| Crystal | Space group | System | Method | Remark | Result | measured |
|---|---|---|---|---|---|---|
| Cd5Hg3S8 | P3m1 | P3m1 order with 25% unlike pairs | LDA | - | volume per atom 24.2 Å3/atom | - |
| ZnHgS2 | P21/m | - | r²SCAN+rVV10 | - | volumetric mass density 5.906 g/cm^3; average nearest-neighbor distance 2.327 Å; cell length a 6.066 Å; b lattice parameter 3.888 Å; c-axis lattice parameter 7.872 Å; lattice angle β of the conventional cell 90.94 deg | - |
| ErSb2O4Cl | P4/mmm | - | BLYP+U | doubtful: the run may have ended in a false, metastable or unconverged electronic or spin state | calculated band-gap energy 0.00 eV | - |
| CoMn2Si3 | Cmmm | ε_[100] = +1.5%, uniaxial | GGA-PBEsol | - | calculated band-gap energy 0.00 eV | - |
| CdMg3RbP3 | Pmm2 | - | WC | doubtful | harmonic average of the effective mass of holes over crystal directions 0.867 m_0 | - |
| C18H12AgS12 | P-1 | - | HSE06+D3(BJ) | - | volume per atom 12.5 Å3/atom | - |
| Ir2NiCuAl2 | P4mm | -3.6% uniaxial strain along [110] | MACE-MPA-0 (machine-learned potential) | - | volume per atom 12.8 Å3/atom | - |
| TaNaF6 | P42/mcm | - | PET-MAD-S 1.6 (machine-learned potential) | - | formation energy per atom -3.48 eV per atom | - |
| GeSiCSn | Pmm2 | - | LDA | doubtful: it includes the strain energy of another functional's geometry | formation energy per atom 0.49 eV per atom | - |
| K3NaAu2As2 | Pm | - | HSE | - | volume per atom 28.5 Å3/atom | - |
| NbW2Mo3Co7 | R3m | -2.4% biaxial strain in the (0001) plane | GGA-PBEsol | - | near-Fermi-level density of states (DOS, window half-width ≈ 0.4 eV) 1.181 states/eV per atom; spin polarization around the Fermi energy -1.57 %; maximum spin magnetic moment on a single atom 0.350 μ_B; elastic strain energy 28.95 meV per atom; average in-plane normal stress (+ tensile, − compressive) -15.45 GPa | - |
| AlCuMg2 | P63/mmc | - | GGA-PBEsol | - | calculated band-gap energy 0.00 eV | - |
| TiMgO3 | Cmcm | - | GGA-PBEsol | without LO-TO splitting | highest phonon wavenumber at q = 0 (without LO–TO splitting) 702 cm^-1 | TiMgO3 (R-3): highest zone-centre phonon 714 cm⁻¹ (powder, 293 K, Raman spectroscopy) |
| Co6Nb7 mu phase | - | external pressure of 12 GPa | BEEF-vdW | - | calculated band-gap energy 0.00 eV | - |
| Y5ScGa2O2 | Amm2 | - | HSE | - | calculated band-gap energy 0.00 eV | - |
| Ti3MnPd4 | P4/mmm | -2.4% biaxial strain in the (001) plane | SG4 | - | volume per atom 14.3 Å3/atom | - |
| C14H8Se2 | Pbca | external pressure of 4 GPa | rVV10 | - | volume per atom 9.5 Å3/atom | C14H8Se2 (Pbca) at ambient pressure: volume 11.95 Å³/atom (293 K, diffraction) |
| In2B2N3As | P3m1 | - | r²SCAN+rVV10 | - | near-Fermi-level density of states (DOS, window half-width ≈ 0.2 eV) 0.192 states/eV per atom | - |
| Al9NiMoTa | R3 | - | PBEsol+DMFT | - | maximum dynamically screened moment of a d shell in the paramagnetic state 0.091 μ_B; maximum equal-time d-shell moment 1.733 μ_B; ratio of the quasiparticle effective mass to the band mass 1.086 | - |
| D8m Mo5Si3 | - | - | GGA-PBEsol | - | volume per atom 14.1 Å3/atom | volume 14.17 Å³/atom (diffraction) |
| Ta8Ni | I4/mmm | - | EAM (force field) | - | volume per atom 17.2 Å3/atom | - |
| In3AlRh2Cu2Fe4Hf4 | Fmm2 | under biaxial strain of +1% in the (001) plane, other dimensions fixed | HSE12s | doubtful | net magnetic moment μ 0.34 μ_B/atom | - |
| Mn3Ga4 | Immm | - | GGA-PBEsol | - | net magnetic moment μ 1.06 μ_B/atom | - |
| CuAg3Co3Rh | P-4m2 | - | GGA-PBEsol | - | volume per atom 13.3 Å3/atom | - |